Formula & Space group & System & Theory & Calculated band gap [eV] & measured \\
\hline
InGaAl2S5O & P1 & - & PBEsol & 1.3 & - \\
ordered Hf$_{0.5}$Zr$_{0.5}$ & R$\bar{3}$m, #166 & pressurized to 3 GPa & PBE & 0.0 & - \\
NbNiO$_{4}$ & Immm, #71 & constrained to the FeNbO$_{4}$ lattice & PBE+rVV10L & 0.0 & - \\
BaSrHf2O6 & Pmm2 & +2% biaxial strain in the (100) plane & r²SCAN & 4.1 & - \\
CdMg4O5 & I-4m2 & -2.4% biaxial strain in the (001) plane & LDA & 1.8 & - \\
MgCdZn2O4 & P1 & - & TPSS & 0.9 & - \\
Zn2NCl & P3m1 & - & HSE06 & 1.1 & Zn2NCl (Pna21): band gap = 3.21 eV \\
löllingite-type As$_{2}$Ru & - & +0.8% (001) biaxial strain & GW (G0W0 from PBE) & 0.8 & unstrained As2Ru (Pnnm): optical gap = 0.8 eV (powder, 295 K, approximate, diffuse reflectance) \\
ordered Hg$_{0.25}$Mg$_{0.75}$S$_{0.5}$Se$_{0.5}$ & P3m1, #156 & -3% (11$\bar{2}$0) biaxial strain & LDA & 1.0 & - \\
SrAl2SnO6 & I-42m & at 6 GPa & PBE0@PBE & 3.2 & - \\
ordered NiGe$_{0.5}$Si$_{0.5}$ & P2$_{1}$, #4 & - & rev-vdW-DF2 & 0.0 & - \\
Hf2ZrO6 & Immm & - & HSE06@PBE & 5.5 & - \\
ordered Hf$_{0.5}$Zr$_{0.5}$O$_{2}$ & P2$_{1}$/m, #11 & -1% (010) biaxial strain & PBE & 4.2 & - \\
Hf3TiO8 & I-42m & - & PBE & 3.3 & - \\
As$_{2}$S$_{3}$ & - & nanosheet, uniaxial strain ε$_{yy}$ = -2%, y in-plane and ⊥ shortest lattice vector & HSE06@PBE & 2.8 & - \\
ordered WSnS$_{2.5}$Se$_{1.5}$ & Cm, #8 & - & revTPSS & 0.0 & - \\
CuGaI4 & I-4 & +2.25% biaxial strain in the (001) plane & HSEsol & 2.8 & - \\
BaHgO$_{2}$ & P3$_{1}$21, #152 & - & vdW-DF2 & 1.9 & - \\
Ba$_{2}$BiIn & Amm2, #38 & - & revPBE+D3(BJ) & 0.0 & - \\
MnWCoNi & Fmmm & +1.5% biaxial strain in the (001) plane & optB86b-vdW & 0.0 & - \\
Al$_{2}$O$_{3}$ & R$\bar{3}$, #148 & - & r²SCAN & 6.7 & Al2O3 (hR10, R-3c): band gap = 8.7 eV (ceramic, >99% purity) \\
BrCa$_{2}$ClH$_{2}$ & P4mm, #99 & (001) in-plane biaxial strain of -3%, no out-of-plane cell relaxation & HSE06 & 5.1 & - \\
BO$_{6}$VZn$_{2}$ & R3, #146 & - & PBEsol & 2.3 & - \\
Ta6CN2 & P-31c & - & PBE & 0.0 & - \\